Calculated properties

SiSn in I-4m2 by LAK -> formation energy from the elements 0.7 eV per atom
w-BN in P63mc, +1.5% uniaxial strain along [0001], other dimensions held by DFT-PBEsol (remark: without LO-TO splitting) -> highest-frequency Γ mode without LO–TO splitting 1104 cm⁻¹ [measured: unstrained BN (hexagonal, AA' stacking, P63/mmc): highest zone-centre phonon = 1367 cm⁻¹ (infrared spectroscopy)]
AgHg2N in P4/mmm by DFT-PBEsol -> atomic volume 24 Å^3/atom
Pb3Sb in Pmmm by DFT (LDA) -> mean density of states in a window of roughly ±0.2 eV centred on E<sub>F</sub> 0.535 states/eV per atom
BiSbSe<sub>2</sub>Te in R3m by LAK -> hole effective mass m<sub>h</sub>* harmonically averaged over directions 0.126 m₀
AlGa<sub>2</sub>ScO<sub>6</sub> in Cm by DFT (LDA) -> lattice constant a 12.21 Å, b lattice parameter 3.035 Å, c 5.800 Å, density 4.886 g cm⁻³, average nearest-neighbour interatomic distance 1.852 Å, conventional unit-cell parameter β 103.6 degrees
Mo<sub>2</sub>S<sub>3</sub>Se in Pmm2 by GFN1-xTB (tight binding) (remark: doubtful: it relaxed to a cell whose proportions differ from the given one's by over 8%) -> atomic volume 18 Å^3/atom
Ge2SbGaTe5 in P3m1 by r2SCAN+rVV10 (remark: doubtful: it includes the strain energy of another functional's geometry) -> formation energy from the elements -0.1 eV per atom
PtTiS<sub>2</sub>Se<sub>2</sub> in P-3m1, (0001) biaxial strain, ε = +1% by rev-vdW-DF2 -> lattice constant a 3.620 Å, c 10.84 Å, density 6.277 g cm⁻³, average nearest-neighbour interatomic distance 2.493 Å, minimum first-shell distance around S 2.480 Å, longest S–neighbour distance in the first coordination sphere 2.480 Å
ZnMg<sub>3</sub>Si<sub>2</sub>O<sub>8</sub> in Pmc2<sub>1</sub> by PBE+U -> average electron effective mass 0.39 m₀
Si<sub>3</sub>CGe<sub>2</sub> in P3m1, (0001) biaxial strain, ε = -3% by DFT (r2SCAN) -> mean density of states in a window of roughly ±0.2 eV centred on E<sub>F</sub> 0.172 states/eV per atom
MoVNb<sub>2</sub>Ta<sub>2</sub>N<sub>6</sub> in P-6, uniaxially strained by +3% along [0001] by PET-OMAD-S (machine-learned potential) -> atomic volume 11 Å^3/atom
AgTe in Pnma, (001) biaxial strain, ε = -2.4% by DFT-PBE -> longest Te–neighbour distance in the first coordination sphere 3.361 Å, relative change in the (001) interplanar spacing 3.188 %
KC in I4<sub>1</sub>/acd by DFT (LDA) -> theoretical E<sub>g</sub>^dir 3.258 eV
ZrSnS<sub>3</sub> in R3m by DFT (r2SCAN) -> atomic volume 26 Å^3/atom [measured: ZrSnS3 (Pnma): volume = 23.63 Å³/atom (295 K, diffraction)]
CoIrGeSi in P2<sub>1</sub> by DFT (r2SCAN) -> atomic volume 13 Å^3/atom